When CdTe₂Zn (Pmn2₁, no. 31) is calculated with PBE, the atomic volume is 32.8 Å³/atom. When alpha-caesium chloride (biaxial ε∥ = +1.5%, (001) plane) is calculated with AM05, the calculated band gap is 5.18 eV. In the lab, unstrained CsCl (Pm-3m) shows a band gap of 8.3 eV. When barium iron tantalate (P4/mmm, no. 123) (ε_biax = -3% in the (001) plane, all other strains zero) is calculated with vdW-DF-cx (remark: not the ground state), the near-Fermi-level density of states (DOS, window half-width ≈ 0.2 eV) is 0.222 states/eV per atom, the spin polarization P close to the Fermi level is -51.76 % and the largest local magnetic moment (spin contribution) is 3.170 Bohr magnetons. We ran PBEsol on AsCd₂MgP (P3m1, no. 156) and found that its atomic volume is 20.9 Å³/atom. We ran PBEsol on H₇ReSr₃ (P6₃/mmc, no. 194) (uniaxial strain ε = +3% along [0001]) and found that its atomic volume is 15.2 Å³/atom. We ran PBEsol on AlCr₆Ga (Pm-3, no. 200) and found that its atomic volume is 11.8 Å³/atom. We ran PBEsol on GeP₄SiZn₂ (Pc, no. 7) and found that its atomic volume is 19.2 Å³/atom. We ran PBE on GdGe₂V₂ (I4/mmm, no. 139) (same cell size and shape as GdMn₂Ge₂) and found that its nearest-neighbor distance averaged over all atoms is 2.578 Å and its mean V-site bond distance (CN = 4) is 2.486 Å. We ran PBEsol on AlNb2Mo3Co7 (R3m) (remark: doubtful) and found that its largest local magnetic moment (spin contribution) is 0.308 Bohr magnetons. When TiZr2O6 (Immm) (at 5 GPa) is calculated with WC, the calculated Eg^dir is 1.954 eV. We ran PBE on Al₁₂Er₄Ni₃Pr (R-3m, no. 166) and found that its atomic volume is 18.7 Å³/atom. When LiO₂Sb (P3m1, no. 156) is calculated with WC, the calculated Eg^dir is 1.684 eV.